ThCr2Si2-type Co2SrSi2, (001)-plane biaxial strain: +0.5%; r²SCAN; lattice constant a: 3.923 Å; lattice constant c: 10.78 Å; density: 5.237 g/cm³; mean distance to the nearest neighbour: 2.438 Å; shortest distance from Sr to its first shell of neighbours: 3.202 Å; longest distance from Sr to its first shell of neighbours: 3.334 Å [experimental value: unstrained Co2SrSi2 (I4/mmm): a = 3.974 Å (powder X-ray diffraction)]
monoclinic ordered ZnSnAs1.5Sb0.5 (space group C2, #5); r²SCAN; lattice constant a: 13.38 Å; lattice constant b: 5.975 Å; lattice constant c: 5.981 Å; density: 5.543 g/cm³; mean distance to the nearest neighbour: 2.528 Å; β of the conventional cell: 116.5 °
CuAu-ordered InCuSe2, (001)-plane biaxial strain: +3%; r²SCAN; lattice constant a: 4.250 Å; lattice constant c: 5.548 Å; density: 5.572 g/cm³; mean distance to the nearest neighbour: 2.494 Å; shortest distance from Se to its first shell of neighbours: 2.446 Å; longest distance from Se to its first shell of neighbours: 2.638 Å [experimental value: unstrained InCuSe2 (I-42d): density 5.75 g/cm³]
cubic Co3Mo (space group Pm-3m, #221); r²SCAN; lattice constant a: 3.562 Å; density: 10.02 g/cm³; mean distance to the nearest neighbour: 2.519 Å
MgCd2Zn2S5 (space group Imm2); GGA-PBEsol; lattice constant a: 3.942 Å; lattice constant b: 3.945 Å; lattice constant c: 28.24 Å; density: 4.085 g/cm³; mean distance to the nearest neighbour: 2.410 Å
trigonal VSnAsO6 (space group P312, #149); r²SCAN (remark: not the ground state); lattice constant a: 4.955 Å; lattice constant c: 4.402 Å; density: 6.041 g/cm³; mean distance to the nearest neighbour: 1.889 Å
orthorhombic ordered Mg0.5Cd0.25Hg0.25S0.5Se0.5 (space group Pmm2, #25); r²SCAN; lattice constant a: 4.192 Å; lattice constant b: 8.416 Å; lattice constant c: 5.861 Å; density: 4.688 g/cm³; mean distance to the nearest neighbour: 2.517 Å; shortest distance from Mg to its first shell of neighbours: 2.466 Å
orthorhombic CdSrBaF6 (space group Imm2, #44); r²SCAN; lattice constant a: 4.114 Å; lattice constant b: 5.837 Å; lattice constant c: 12.14 Å; density: 5.142 g/cm³; mean distance to the nearest neighbour: 2.417 Å
tetragonal RuO2 (space group P4_2/mnm, #136); r²SCAN; lattice constant a: 4.479 Å; lattice constant c: 3.108 Å; density: 7.088 g/cm³; mean distance to the nearest neighbour: 1.934 Å; mean distance from Ru to its 6 nearest neighbours: 1.967 Å [experimental value: a = 4.51, c = 3.11 Å (tetragonal), density 7.2 g/cm³ (293 K)]
triclinic ordered InAl0.5Ga0.5Se3 (space group P1, #1); GGA-PBEsol; lattice constant a: 6.863 Å; lattice constant b: 6.883 Å; lattice constant c: 6.931 Å; density: 5.017 g/cm³; mean distance to the nearest neighbour: 2.420 Å
rhombohedral Sc2CF2 (space group R-3m, #166); r2SCAN+D3(BJ); lattice constant a: 3.257 Å; lattice constant c: 21.16 Å; density: 3.586 g/cm³; mean distance to the nearest neighbour: 2.206 Å; mean distance from Sc to its 6 nearest neighbours: 2.228 Å
metacinnabar (HgS); r2SCAN+D3(BJ); lattice constant a: 5.908 Å; density: 7.495 g/cm³; mean distance to the nearest neighbour: 2.558 Å; shortest distance from Hg to another atom: 2.558 Å [experimental value: a = 5.853 Å (metacinnabar), density 7.75 g/cm³ (black, cubic)]
6H-SiC (space group P6_3mc, #186), pressure: 2.5 GPa; r²SCAN; lattice constant a: 3.067 Å; lattice constant c: 15.05 Å; density: 3.260 g/cm³; mean distance to the nearest neighbour: 1.878 Å; shortest distance from Si to its first shell of neighbours: 1.877 Å; longest distance from Si to its first shell of neighbours: 1.886 Å [experimental value: SiC (6H, P63mc) at ambient pressure: a = 3.08, c = 15.1 Å (300 K), density 3.21 g/cm³ (calculated from cell, X-ray)]
SrO2 (space group C2/c), -1.5% biaxial strain in the (001) plane; r²SCAN; lattice constant a: 7.146 Å; lattice constant b: 3.765 Å; lattice constant c: 7.518 Å; density: 4.466 g/cm³; mean distance to the nearest neighbour: 1.841 Å; shortest distance from O to its first shell of neighbours: 1.500 Å [experimental value: unstrained SrO2 (I4/mmm): density 4.78 g/cm³]
tetragonal BiMgRb (space group P4/nmm, #129), (110)-plane biaxial strain: -2.25%; HSE; lattice constant a: 4.948 Å; lattice constant c: 8.543 Å; density: 5.064 g/cm³; mean distance to the nearest neighbour: 3.220 Å; shortest distance from Rb to its first shell of neighbours: 3.686 Å; longest distance from Rb to its first shell of neighbours: 3.887 Å
cubic ZnSc3O (space group Pm-3m, #221); r²SCAN; lattice constant a: 4.346 Å; density: 4.374 g/cm³; mean distance to the nearest neighbour: 2.353 Å; mean distance from O to its 6 nearest neighbours: 2.173 Å
tetragonal B2PAs (space group P-4m2, #115), pressure: 8 GPa; r²SCAN; lattice constant a: 3.242 Å; lattice constant c: 4.589 Å; density: 4.390 g/cm³; mean distance to the nearest neighbour: 1.970 Å; shortest distance from B to its first shell of neighbours: 1.953 Å; longest distance from B to its first shell of neighbours: 2.020 Å
rhombohedral ordered AlAs0.5Sb0.5 (space group R3m, #160); r²SCAN; lattice constant a: 4.192 Å; lattice constant c: 20.59 Å; density: 3.983 g/cm³; mean distance to the nearest neighbour: 2.519 Å; shortest distance from As to its first shell of neighbours: 2.464 Å; longest distance from As to its first shell of neighbours: 2.532 Å
La4SnGe3 (space group Cm), -2% biaxial strain in the (010) plane; r²SCAN; lattice constant a: 9.218 Å; lattice constant b: 8.538 Å; lattice constant c: 6.091 Å; density: 6.681 g/cm³; mean distance to the nearest neighbour: 2.960 Å; shortest distance from Sn to its first shell of neighbours: 2.858 Å
orthorhombic IrTaZr2 (space group Cmmm, #65); r²SCAN; lattice constant a: 4.677 Å; lattice constant b: 4.682 Å; lattice constant c: 6.944 Å; density: 12.13 g/cm³; mean distance to the nearest neighbour: 2.883 Å; mean distance from Ir to its 8 nearest neighbours: 2.852 Å
monoclinic Cu2MgSiSeTe3 (space group Cm, #8), (001)-plane biaxial strain: +2.25%; HSE; lattice constant a: 8.719 Å; lattice constant b: 8.760 Å; lattice constant c: 7.078 Å; density: 4.945 g/cm³; mean distance to the nearest neighbour: 2.481 Å; shortest distance from Se to its first shell of neighbours: 2.324 Å
monoclinic InSbS3 (space group C2/m, #12), (100)-plane biaxial strain: +0.5%; r2SCAN+D3(BJ); lattice constant a: 18.86 Å; lattice constant b: 4.004 Å; lattice constant c: 6.496 Å; density: 4.514 g/cm³; mean distance to the nearest neighbour: 2.536 Å; shortest distance from In to its first shell of neighbours: 2.544 Å
FeSi (space group Pm-3m); r²SCAN; lattice constant a: 2.726 Å; density: 6.877 g/cm³; mean distance to the nearest neighbour: 2.361 Å; shortest distance from Fe to its first shell of neighbours: 2.361 Å; longest distance from Fe to its first shell of neighbours: 2.361 Å [experimental value: FeSi (P213): density 6.1 g/cm³; FeSi (Pm-3m): a = 2.77 Å (film, X-ray diffraction)]
hexagonal AlSb (space group P6_3/mmc, #194), (0001)-plane biaxial strain: +1%; GGA-PBEsol; lattice constant a: 4.111 Å; lattice constant c: 6.352 Å; density: 5.315 g/cm³; mean distance to the nearest neighbour: 2.856 Å; shortest distance from Sb to its first shell of neighbours: 2.856 Å; longest distance from Sb to its first shell of neighbours: 2.856 Å [experimental value: unstrained AlSb (cubic, F-43m): density 4.26 g/cm³ (298 K)]
ilmenite-type TiZnO3 (space group R-3, #148); r²SCAN; lattice constant a: 5.071 Å; lattice constant c: 13.87 Å; density: 5.199 g/cm³; mean distance to the nearest neighbour: 1.900 Å [experimental value: a = 5.078, c = 13.924 Å (single crystal, single-crystal X-ray diffraction), density 5.16 g/cm³]
monoclinic TiPbO3 (space group P2_1/m, #11); r²SCAN; lattice constant a: 6.200 Å; lattice constant b: 3.840 Å; lattice constant c: 6.677 Å; density: 6.589 g/cm³; mean distance to the nearest neighbour: 1.915 Å; β of the conventional cell: 106.1 ° [experimental value: TiPbO3 (P4mm): density 7.9 g/cm³ (single crystal)]
tetragonal Pt3Y2Ca (space group P4/mmm, #123); r²SCAN; lattice constant a: 3.493 Å; lattice constant c: 10.42 Å; density: 10.49 g/cm³; mean distance to the nearest neighbour: 2.976 Å; mean distance from Pt to its 13 nearest neighbours: 3.185 Å
monoclinic Bi6La3SbAs2 (space group C2/m, #12), (010)-plane biaxial strain: -1%; r²SCAN; lattice constant a: 12.46 Å; lattice constant b: 6.663 Å; lattice constant c: 8.407 Å; density: 9.325 g/cm³; mean distance to the nearest neighbour: 3.218 Å; shortest distance from As to its first shell of neighbours: 3.146 Å
tetragonal ordered Hf0.5Zr0.5TaV2Ge2 (space group I4mm, #107); r²SCAN; lattice constant a: 5.142 Å; lattice constant c: 14.37 Å; density: 9.842 g/cm³; mean distance to the nearest neighbour: 2.608 Å
monoclinic ordered Sn0.5Ge0.5Se0.5Te0.5 (space group Pm, #6); GGA-PBEsol; lattice constant a: 4.192 Å; lattice constant b: 4.193 Å; lattice constant c: 6.157 Å; density: 6.106 g/cm³; mean distance to the nearest neighbour: 2.772 Å; β of the conventional cell: 90.13 °
tetragonal ordered Mn2FeGe0.5Si0.5 (space group P-4m2, #115), pressure: 4 GPa; r²SCAN (remark: doubtful); lattice constant a: 4.015 Å; lattice constant c: 5.695 Å; density: 7.815 g/cm³; mean distance to the nearest neighbour: 2.453 Å; shortest distance from Fe to its first shell of neighbours: 2.447 Å; longest distance from Fe to its first shell of neighbours: 2.901 Å
trigonal Zn3Mg3Se5Te (space group P3m1, #156); r²SCAN; lattice constant a: 4.162 Å; lattice constant c: 20.40 Å; density: 4.295 g/cm³; mean distance to the nearest neighbour: 2.516 Å